Experiment gives Ga2Se3 (α, sphalerite, F-43m) a smallest direct gap of 2.1 eV. At the PBE0 level, orthorhombic Ga2Se3 in Imm2 shows a calculated smallest direct gap of 2.358 eV.
At the HSE06 level, Au2HgGeTeSSe2 in P1 shows a calculated smallest direct gap of 1.159 eV.
When ZnGa2GeN4 (alloy, P63mc) is measured, the band gap is 3.02 eV. According to HSE06, ZnGa2GeN4 in I-42m has a calculated smallest direct gap of 2.993 eV.
At the HSE06 level, CaGeO3 perovskite in Pnma (-0.5% uniaxial deformation along [001]) shows a calculated smallest direct gap of 4.044 eV.
According to PBEsol, K2CaCdBi2 in P-4m2 has a calculated smallest direct gap of 0.189 eV.
According to r²SCAN+D3(BJ), TeP2O6F2 in P-3 ((0001) biaxial strain, ε = +0.5%) has a calculated smallest direct gap of 4.215 eV.
According to HSE06, layered LiCoO2 in R-3m (+1.2% uniaxial strain along [1-100]) has a calculated smallest direct gap of 4.308 eV.
According to HSE06, Al3PAs2 in P6_3mc (using the Ga3PAs2 cell parameters) has a calculated smallest direct gap of 2.716 eV.
At the LDA level, CuBi3O6 in P2/m shows a calculated smallest direct gap of 0.510 eV.
At the HSE06+D3 level, C2HgN2S2 in P2_1/c (using the C2HgN2Se2 cell parameters) shows a calculated smallest direct gap of 3.898 eV.
According to r²SCANh, Cs2TlVSe4 in I-42m (-0.75% uniaxial deformation along [110]) has a calculated smallest direct gap of 2.522 eV, an energy relative to the unstrained cell of 0.016 meV/atom and a uniaxial stress, positive in tension of -0.017 GPa.
According to HSE06, YInGaAlAs4 in Pm has a calculated smallest direct gap of 1.351 eV and a hole mass (harmonic mean over directions) of 0.761 m_e.